| formula | space group | method | average volume per atom [Å3/atom] | measured |
|---|---|---|---|---|
| hexagonal tantalum(IV) telluride (TaTe2) | P63/mmc | DFT (LDA) | 25.4 | TaTe2 (C2/m): volume = 26.32 Å³/atom (diffraction) |
| orthorhombic barium zinc fluoride (BaZnF4) | Cmc21 | DFT-r2SCAN | 14.8 | volume = 14.81 Å³/atom (100 K, diffraction) |
| tetragonal PrAgSb2 | P4/nmm | DFT-r2SCAN | 26.2 | - |
| trigonal Ta3C2 | P-3m1 | DFT-r2SCAN | 12.8 | - |
| orthorhombic PrCrB4 | Pbam | DFT-r2SCAN | 10.7 | - |
| trigonal cadmium diphosphide (CdP2) | P-3m1 | r2SCAN+D4 | 18.2 | CdP2 (Pna21): volume = 23.07 Å³/atom (diffraction) |
| tetragonal CaCd4O5 | I4/m | DFT-r2SCAN | 13.2 | - |
| FeGaO3 | R-3 | r2SCAN+U | 10.0 | - |
| rhombohedral Pr5Bi4Te | R-3m | rev-vdW-DF2 | 34.1 | - |
| Ba4SI3 | P2/c | r2SCAN+rVV10 | 39.2 | - |
| trigonal TiPt | P-3m1 | DFT-r2SCAN | 15.7 | TiPt (Pm-3m): volume = 16.26 Å³/atom (diffraction) |
| trigonal barium zinc oxide (BaZnO2) | P3121 | B3LYP | 17.4 | volume = 16.84 Å³/atom (diffraction) |
| rosiaite-type calcium metaantimonate | - | DFT-r2SCAN | 13.4 | volume = 13.27 Å³/atom (294 K, diffraction) |
| trigonal RbHfSe2 | P-3m1 | r2SCAN+rVV10 | 26.1 | - |
| monoclinic Ti10O13 | C2/m | DFT-r2SCAN | 10.0 | - |
| tetragonal BiCo2O6 | P42/mnm | DFT-r2SCAN | 10.4 | - |
| monoclinic Ag2HgGeTe3Se | Cm | DFT-HSE06 | 30.9 | - |
| orthorhombic Sc2Nb3Ge3 | Amm2 | DFT-r2SCAN | 18.0 | - |
| monoclinic Li3BaSn2 | C2/m | DFT-r2SCAN | 25.0 | - |
| monoclinic Ag2ZnBr2Cl2 | C2 | r2SCAN+rVV10 | 25.9 | - |
| cubic TiV2O7 | Pa-3 | DFT-r2SCAN | 15.7 | - |
| Sm4Ag3Zn | P4/mmm | DFT-r2SCAN | 24.7 | - |
| trigonal Bi2Ga2Te5 | P-3m1 | r2SCAN+rVV10 | 30.5 | - |
| monoclinic TlTbCl4 | C2/c | r2SCAN+rVV10 | 32.4 | - |